Formula	Space group	System	Functional	Remark	Result	experiment
wurtzite ZnSe	P63mc	+0.75% biaxial strain in the (0001) plane	GGA-PBEsol	-	volume per atom 22.7 Å^3/atom	unstrained ZnSe (P63mc): volume 22.39 Å³/atom (diffraction)
intermetallic CoNi4Cu5	P-6m2	-	GGA-PBEsol	doubtful	average DOS within approximately ±0.2 eV of the Fermi level 0.908 states/eV per atom	-
GeSSe	P3m1	-0.5% uniaxial strain parallel to [1-100]	LDA	-	volume per atom 20.0 Å^3/atom	-
MgZnSeTe	Pmm2	+1.5% biaxial strain in the (001) plane	PBEsol+U	-	E_strained − E_unstrained 1.849 meV/atom; ⟨σ∥⟩ (tension positive) 0.755 GPa	-
Pb3Ti2SnO9 (lead titanium tin oxide)	Pm	-	LDA+U	doubtful	electron effective mass 0.45 m_e	-
calcite-type GaBO3	R-3c	+3% biaxial strain in the (10-10) plane, other dimensions held	r²SCAN	-	E_strained − E_unstrained 21.30 meV/atom; ⟨σ∥⟩ (tension positive) 12.18 GPa	-
MoCoSi	Amm2	+1.5% uniaxial strain along [001], other dimensions held	WC	-	average DOS within approximately ±0.4 eV of the Fermi level 0.695 states/eV per atom	-
SnSb (tin antimonide)	Pmna	biaxial ε∥ = -3%, (001) plane	GGA-PBE	doubtful: the k-mesh, or the interpolation on it, may be too coarse	average DOS within approximately ±0.2 eV of the Fermi level 0.505 states/eV per atom	-
Co2PdPtNi2	P3m1	+0.8% uniaxial strain along [0001]	EAM (force field)	-	volume per atom 12.4 Å^3/atom	-
bcc W	-	-	GGA-PBE	-	second-order elastic constant C44 142.4 GPa; Voigt-Reuss-Hill Poisson ratio ν_VRH 0.290; polycrystalline longitudinal sound velocity 5.147 km/s; transverse wave speed cT in a polycrystalline solid 2.801 km/s; Debye temperature from elastic constants 368.1 K	C44 151 GPa (bcc, single crystal, 298 K), Poisson's ratio 0.29 (bcc), longitudinal speed of sound 5220 m/s (298 K, annealed), transverse speed of sound 2.887 km/s (293 K, annealed), Debye temperature 384 K (from elastic constants, T to 0 K)
ZnBi2TiO6 (zinc bismuth titanium oxide)	Amm2	-	WC	doubtful: it includes the strain energy of another functional's geometry	ΔEf -1.79 eV per atom	-
CaF2	Fm-3m	-	SCAN	-	bulk modulus B0 96 GPa	bulk modulus 82.74 GPa
WMo2ReS8 (tungsten molybdenum rhenium sulfide)	P-6m2	-	PBE+D3(BJ)	-	average DOS within approximately ±0.4 eV of the Fermi level 0.253 states/eV per atom	-
NaAuS2	Fdd2	on the lattice of NaBiS2	GGA-PBEsol	-	theoretical band gap 0.00 eV	-
Pt2PdNiGe4 (platinum palladium nickel germanide)	Pm	-4.5% uniaxial strain parallel to [001]	WC	-	average DOS within approximately ±0.2 eV of the Fermi level 0.259 states/eV per atom	-
hexagonal WC	P-6m2	P = 12 GPa	GGA-PBE	-	relative volume change -2.878 %	-